crystal	symmetry	system	method	remark	result	experiment
LaGeSbO6	P312	-	DD-RSH-CAM with spin-orbit coupling	-	calculated band gap 7.09 eV	-
Sc12Co6Al	Im-3	(310)-oriented surface	r²SCAN	-	surface energy 1.52 J/m2	-
AlNbO4	P2/c	temperature: 300	Boltzmann equation in r2SCAN	-	mean lattice thermal conductivity at 300 K by the Boltzmann equation in r2SCAN 10.13 W/(m K); lattice thermal conductivity in r2SCAN at 300 K in the worst direction 6.80 W/(m K); ratio of the best direction's lattice thermal conductivity to the worst's at 300 K by the Boltzmann equation in r2SCAN 1.88; mean width of the phonons, as a share of their frequency, at 300 K by the Boltzmann equation in r2SCAN 1.57 %; share of the lattice thermal conductivity that is tunnelling between modes at 300 K by the Boltzmann equation in r2SCAN 5.23 %	AlNbO4 (C2/m): thermal conductivity 2 W/(m K) (polycrystal, 90.6% dense, 298 K, laser flash with DSC heat capacity)
HgSb2	I4122	(101) surface	r2SCAN+rVV10	-	surface energy 0.38 J/m2	-
Na3TlO2	Pnma	temperature: 300, mass of: Tl, mass: 23.0	Boltzmann equation in r2SCAN, with Tl's mass set to 23	-	share of the lattice thermal conductivity that is tunnelling between modes at 300 K by the Boltzmann equation in r2SCAN, with one element's mass changed 9.36 %; share of the heat-carrying phonons' scattering that is by four-phonon collisions at 300 K by the Boltzmann equation in r2SCAN, with one element's mass changed 8.0 %; free path beyond which half of the heat is carried at 300 K by the Boltzmann equation in r2SCAN, with one element's mass changed 21.6 nm; lattice thermal conductivity along a at 300 K by the Boltzmann equation in r2SCAN, with one element's mass changed 4.65 W/(m K); lattice thermal conductivity along b at 300 K by the Boltzmann equation in r2SCAN, with one element's mass changed 4.75 W/(m K); lattice thermal conductivity along c at 300 K by the Boltzmann equation in r2SCAN, with one element's mass changed 4.02 W/(m K)	-
ScS2	C2/m	-	r²SCAN	-	formation energy -1.76 eV/atom	-
BaIn2Bi	Cmcm	-	r2SCAN+rVV10	-	shear modulus 17 GPa; Young's modulus 43 GPa	-
CaGe3Se4	Pm	-	r2SCAN+rVV10	-	largest acousto-optic figure of merit for longitudinal sound 4075.55 10⁻¹⁵ s³/kg; largest Brillouin figure n⁷p²/ρv 146831 10⁻⁹ m² s/kg; change of the mean refractive index with pressure 193.59 10⁻³ per GPa; largest stress-optic coefficient 254.62 per TPa	-
KTiPSe5	C2/m	-	HSE	-	calculated band gap 1.72 eV	-
Y2CH	R-3m	(10-17)-oriented surface	GGA-PBEsol	-	work function 2.75 eV	-
CdTi2O5	Cmcm	(110)-oriented surface	r²SCAN	-	surface energy 0.84 J/m2	-
CdBeSe2	Pna21	-	r2SCAN+rVV10	-	bulk modulus 66 GPa	-
CaGa2GeN4	I-42m	-	r²SCAN	-	shear modulus 63 GPa; Young's modulus 165 GPa	-
BaBS3	P21/c	temperature: 300	r²SCAN	-	lattice thermal conductivity in its best direction at 300 K by the Boltzmann equation in r2SCAN 1.08 W/(m K); mean lattice thermal conductivity with one isotope of each element at 300 K by the Boltzmann equation in r2SCAN 0.80 W/(m K); share of the heat-carrying phonons' scattering that is by four-phonon collisions at 300 K by the Boltzmann equation in r2SCAN 19.0 %; free path beyond which half of the heat is carried at 300 K by the Boltzmann equation in r2SCAN 13.7 nm; lattice thermal conductivity along a at 300 K by the Boltzmann equation in r2SCAN 0.87 W/(m K); lattice thermal conductivity along b at 300 K by the Boltzmann equation in r2SCAN 0.70 W/(m K)	-
NaInSi2O6	C2/c	(22-1)-oriented surface	r2SCAN+rVV10	-	surface energy 1.32 J/m2	-
Pt3Cu4Zn	Immm	-	r²SCAN	-	volume 13.2 Å³/atom	-
PdSO4	C2/c	-	r2SCAN+rVV10	-	volume 12.8 Å³/atom	-
PbS3	P21/m	wavelength: 400, thickness: 2500, diameter: 30, bias: 5, gap: HSE06, bands: semilocal	AMSET (on r2SCAN's bands)	-	mobility of electrons in the photodiode 17.8 cm²/(V s); mobility of holes in the photodiode 11.1 cm²/(V s)	-
GaNb3O9	Pmc21	-	r²SCAN	-	net magnetic moment 0.00 μB/atom	-
RbHS3	P21	-	BSE on r2SCAN	-	linear dichroism of the S K edge 0.48 Mb; depth of the S K edge's first peak under the conduction band by the Bethe-Salpeter equation 2.7 eV	-
Pr2CuFeO6	P21/c	-	r2SCAN+U with independent particles and r2SCAN+U's gap, where absorption reaches 1 per μm	by direct transitions alone, 0.35 eV above the indirect gap	photon energy at which absorption reaches 1 per μm 0.98 eV	-
Ba2HfTiO6	P4mm	-	Meep, on r2SCAN with the gap of HSE06	-	wire-grid extinction ratio at 193 nm 19.0 dB; wire-grid transmittance at 193 nm 39 %	-
Mg3Sn	P63/mmc	-	r2SCAN, harmonic	-	top of the phonon spectrum by r2SCAN 262 cm⁻¹; lowest phonon among the waves that double the cell (negative if imaginary) by r2SCAN 50 cm⁻¹; ratio of the lowest phonon gap's upper edge to its lower (1 if there is no gap) by r2SCAN 1; root-mean-square displacement of Sn along one axis at 0 K by r2SCAN 0.044 Å; mean frequency of Sn's vibrations by r2SCAN 83 cm⁻¹; mean force constant of Sn by r2SCAN 55 N/m	-
spinel ZnCo2O4	-	-	derived from the Bethe-Salpeter equation (on r2SCAN's bands, from G0W0's gap), with any spin-orbit correction	-	photon energy of the first bright exciton, with its try's spin-orbit shift 2.29 eV	-